DFT results

Calculations on Al2NP (R3m) (+1.6% uniaxial strain along [1-100], other dimensions held) with DFT-r2SCAN yield a lowest ω_opt(Γ) (< 0 if imaginary) of 162.1 cm-1.
Calculations on Ba2 O6 Pb1 Sn1 (I4/m, #87) with DFT-HSE06 yield a calculated smallest direct gap of 1.514 eV.
With DFT-PBEsol, we obtain for ordered In0.5Al0.5P0.5Sb0.5 (P3m1, #156) a bulk elastic modulus of 59 GPa.
Calculations on ordered Mg0.25Cd0.375Hg0.375O (Pm, #6) with DFT-HSE06 yield a calculated smallest direct gap of 0.915 eV.
Calculations on Ca1 La2 S4 (I-42d, #122) (+2% (001) biaxial strain, out-of-plane dimension fixed) with SevenNet-0 (machine-learned potential) yield a strain energy of 7.919 meV atom⁻¹ and an average of the two in-plane principal stresses (tension taken as positive) of 2.523 GPa.
With DFT-PBEsol, we obtain for body-centered cubic Mg a mean atomic volume of 22 Å3/atom. In experiments on Mg (P63/mmc), the volume is 23.79 Å³/atom (diffraction).
With LDA+U, we obtain for Fe1 Mn1 O6 Sr2 (P4/mmm, #123) (shear strain of +2.25% between the [110] and [001] directions) a density of states within about 0.2 eV of the Fermi energy of 0.208 states/eV per atom, a spin polarization near the Fermi level of 9.95 % and a maximum spin magnetic moment on a single atom of 3.622 Bohr magnetons.
Calculations on ordered Ge0.5Si0.5O2 (P321, #150) with revPBE yield a calculated smallest direct gap of 4.047 eV.